First-principles data

CHGNet 0.3.0 (machine-learned potential) predicts that LiCo2IO6 (R3) (remark: doubtful: the cells may differ in a second way, such as a distortion that only some of them made, so their differences needn't come from the stated change) has a volume of 10 Å³ per atom.
PET-OMAD-S (machine-learned potential) predicts that NiCuAl2 (P4/mmm) (+2% biaxial strain in the (001) plane) has an energy relative to the unstrained cell of 2.875 meV/atom and a mean in-plane stress, positive in tension of 2.001 GPa.
r2SCAN predicts that orthorhombic Ir3Pd (Pmmn) has a bulk modulus of 319 GPa.
HSE06 gives 21H-SiC (+1% biaxial strain parallel to (0001)) a mean electron mass of 0.45 electron masses. Experimentally, unstrained SiC (6H, P63mc) has an electron mass of 0.61 m_e.
r2SCAN+D3(BJ) gives orthorhombic AlB3N2As2 (Pmm2) an energy of formation of 0.1 eV per atom.
GW (G₀W₀@HSE06) predicts that orthorhombic CO (Pnma) (pressurized to 0.5 GPa) has a calculated smallest direct gap of 11.56 eV.
HSE06 predicts that CrPt12Zn3 (P4/mmm) (-1.5% biaxial strain in the (001) plane, other dimensions held) has a calculated band gap of 0.0 eV.
PET-MAD-S 1.6 (machine-learned potential) predicts that orthorhombic CsKAs3 (Fmmm) (remark: without LO-TO splitting) has a top optical phonon of 297 cm⁻¹.
r2SCAN gives monoclinic MgVF6 (C2/m) (-1% biaxial strain parallel to (100)) a largest spin moment on one atom of 0.841 μB, an energy relative to the unstrained cell of 0.796 meV/atom and a mean in-plane stress, positive in tension of -1.001 GPa.
optPBE-vdW predicts that rhombohedral Au8In3Sn (R3m) has an energy of formation of 0.0 eV per atom.
mBJ predicts that cubic CsSbN2 (Fd-3m) has a mean electron mass of 0.16 electron masses.
HSE06 predicts that orthorhombic TaGeW2Si2 (Amm2) (pressurized to 20 GPa) has a density of states within about 0.2 eV of the Fermi level of 0.421 states/eV per atom.
SevenNet-l3i5 (machine-learned potential) predicts that rhombohedral MgGeH6 (R-3) has an energy of formation of 0.2 eV per atom.
r2SCAN predicts that InGaP2 (P3m1) has a mean electron mass of 0.12 electron masses. In the lab, InGaP2 (alloy, F-43m) shows an electron mass of 0.092 m_e (film, optically detected cyclotron resonance).
r2SCAN+D3(BJ) predicts that trigonal Hf2SSe3 (P3m1) (-1% biaxial strain parallel to (0001)) has an energy relative to the unstrained cell of 2.578 meV/atom and a mean in-plane stress, positive in tension of -1.638 GPa.
PBEsol predicts that monoclinic K2Al2S3Te (C2) (cell parameters taken from Ag2Al2S3Te) has a mean electron mass of 0.52 electron masses.